DFT results

compound	symmetry	system	functional	remark	V/N [Å³ per atom]	expt.
Cd1 Na4 Tl3	P-4m2	-2% (100) biaxial strain	PBE	-	26.6	-
PbHgS2	R-3m	-	PET-OMAD-S (machine-learned potential)	-	22.8	-
Mg5HgS6	P3m1	-	LDA	-	22.8	-
HfTi3N4	P4/mmm	+0.5% biaxial strain in the (001) plane	SevenNet-0 (machine-learned potential)	-	10.3	-
Hf2 Rh3 Zn3	P4mm	-	PET-OMAD-S (machine-learned potential)	-	15.3	-
C2 Ge3 Si3	R3m	-	PET-OMat-S (machine-learned potential)	-	16.2	-
Co1 Ni2 Pt2 Si4	P3m1	-	LDA	-	13.4	-
SrZrO₃ (SZO)	P4mm	-	rigid-ion Morse (force field)	doubtful	14.4	SrZrO3 (Pnma): volume = 13.79 Å³/atom (diffraction)
Ge2 S1 Sb2 Se1 Te3	Cm	under 4 GPa pressure	PET-MAD-S 1.6 (machine-learned potential)	-	26.8	-
P2 Th1	P4/nmm	-	BLYP	-	23.4	-
Cd1 Hg1 Te2	R3m	under uniaxial strain of -1.5% in the [1-100] direction	LDA	-	33.6	-
Cd2 Ge1 O6 Ti1	R3	-	SevenNet-0 (machine-learned potential)	-	12.1	-